First-principles data

At the SevenNet-0 (machine-learned potential) level, tetragonal ZrHf$_{3}$C$_{2}$N$_{2}$ (space group I4/mmm, no. 139) (-1.5% (001) biaxial strain) shows an energy relative to the unstrained cell of 9.793 meV/atom and a mean in-plane stress, positive in tension of -8.837 GPa.
According to PBE+D3(BJ), monoclinic Bi$_{2}$TlRbO$_{4}$ (space group C2, no. 5) (under uniaxial strain of +2% in the [100] direction) has a hole mass (harmonic mean over directions) of 1.881 m_e.
According to PBE+D3(BJ), trigonal palladium ditelluride (PdTe$_{2}$) (space group P$\bar{3}$m1, no. 164) has a density of states within about 0.2 eV of the Fermi level of 0.482 states/eV per atom, a mean Fermi velocity of 6.800 10⁵ m/s, a Drude plasma energy (mean over directions) of 5.940 eV, a Drude plasma energy (in the basal plane) of 6.094 eV, a Drude plasma energy (along c) of 5.619 eV and a resistivity times mean free path, ρλ (mean over directions) of 12.37 10⁻¹⁶ Ω m². As measured, it has a plasma energy of 4.5 eV (in the basal plane, 10 K, infrared reflectivity) and a plasma energy of 4.5 eV (roughly, in the basal plane, at a low temperature, from the optical conductivity's spectral weight, on a single crystal).
At the rev-vdW-DF2 level, hexagonal Mo$_{3}$WO$_{8}$ (space group P$\bar{6}$m2, no. 187) (under uniaxial strain of +1% in the [1$\bar{1}$00] direction) shows a mean electron mass of 0.65 electron masses.
At the MACE-MPA-0 (machine-learned potential) level, monoclinic Li$_{4}$H$_{3}$O$_{3}$I (space group P2$_{1}$/m, no. 11) (remark: without LO-TO splitting) shows a top optical phonon of 3620 cm⁻¹.
According to PBEsol, orthorhombic InCuPI (space group I2$_{1}$2$_{1}$2$_{1}$, no. 24) (-3% (100) biaxial strain) has an energy relative to the unstrained cell of 8.277 meV/atom and a mean in-plane stress, positive in tension of -1.697 GPa.
At the AM05 level, monoclinic VTa$_{3}$O$_{10}$ (space group Pm, no. 6) (remark: doubtful) shows a mean electron mass of 2.92 electron masses.
According to PBE0@PBE, orthorhombic SnHfSi$_{2}$O$_{8}$ (space group Immm, no. 71) has a computed smallest direct gap of 5.178 eV.
According to PBEsol, cubic NbVAg$_{2}$O$_{6}$ (space group Fm$\bar{3}$m, no. 225) has a hole mass (harmonic mean over directions) of 1.558 m_e, a shear modulus (Hill average) of 74.19 GPa, a Young's modulus (Hill average) of 199.4 GPa, an elastic constant C11 of 345.2 GPa and an elastic constant C12 of 146.4 GPa.
At the PET-OMat-S (machine-learned potential) level, monoclinic CrMoB$_{8}$ (space group C2/m, no. 12) shows a lowest optical phonon at the zone centre (negative if imaginary) of 227.5 cm⁻¹.
At the HSE06@PBE level, orthorhombic PbSnO$_{2}$ (space group Cmc2$_{1}$, no. 36) (+4.5% (001) biaxial strain) shows a computed band gap of 2.21 eV.
At the PBE level, a two-dimensional structure of PtSnTe$_{4}$ shows a mean in-plane Young's modulus of the sheet of 51.91 N/m.
According to PBE, Al2PAs (space group R3m) (-3% biaxial strain in the (0001) plane) has a computed band gap of 1.02 eV.
According to PBE+U, orthorhombic HfCoF$_{6}$ (space group Cmme, no. 67) has a largest spin moment on one atom of 2.820 μB.
At the PBE level, monoclinic CoFe$_{2}$MnB$_{2}$ (space group Cm, no. 8) (+0.8% (001) biaxial strain) shows a density of states within about 0.2 eV of the Fermi level of 0.761 states/eV per atom, a spin polarisation near the Fermi level of -13.93 %, a largest spin moment on one atom of 1.959 μB, an energy relative to the unstrained cell of 1.758 meV/atom and a mean in-plane stress, positive in tension of 3.745 GPa.
According to WC, tetragonal ZnMgO$_{2}$ (space group P$\bar{4}$m2, no. 115) ((110) plane strained biaxially by -2.4%, remaining dimensions unchanged) has a hole mass (harmonic mean over directions) of 0.818 m_e.
According to MACE-MPA-0 (machine-learned potential), Ge2Bi2SeTe4 (space group Cm) has an energy of formation of -0.17 eV per atom.
According to HSE06@PBE, rhombohedral PtNa$_{2}$O$_{6}$ (space group R$\bar{3}$, no. 148) has a computed band gap of 2.80 eV.
According to PBE+D3(BJ), trigonal Pt$_{2}$TiSe$_{6}$ (space group P$\bar{3}$m1, no. 164) ([1$\bar{1}$00] axis strained by +2.4%, remaining dimensions unchanged) has a mean distance to the nearest neighbour of 2.540 Å, a shortest distance from Ti to its first shell of neighbours of 2.594 Å and a longest distance from Ti to its first shell of neighbours of 2.618 Å.
At the GFN1-xTB (tight binding) level, trigonal Ge$_{7}$C (space group P3m1, no. 156) (remark: without LO-TO splitting) shows a top optical phonon of 525 cm⁻¹.
At the revPBE level, PtAu (space group P4/mmm) (-1% biaxial strain in the (110) plane) shows a volume of 17.0 Å³ per atom.
According to PET-MAD-S 1.6 (machine-learned potential), AlF3 (space group Pm-3m) (+2% biaxial strain in the (001) plane, other dimensions held) has an energy relative to the unstrained cell of 9.522 meV/atom and a mean in-plane stress, positive in tension of 6.236 GPa.
At the PW91 level, Ba (space group Im-3m) shows a density of states within about 0.2 eV of the Fermi level of 1.253 states/eV per atom, a mean Fermi velocity of 3.796 10⁵ m/s, a shear modulus (Hill average) of 5.82 GPa, a Young's modulus (Hill average) of 14.38 GPa, an elastic constant C11 of 12.16 GPa and an elastic constant C12 of 7.47 GPa. Experimentally, Ba (Im-3m) has a shear modulus of 4.86 GPa, a Young's modulus of 12.8 GPa (bcc, 300 K, annealed), a C11 of 12.6 GPa (single crystal) and a C12 of 8 GPa (single crystal).
According to HSE06, a two-dimensional structure of germanium(II) sulfide (GeS) (remark: doubtful) has an electron affinity of 3.80 eV.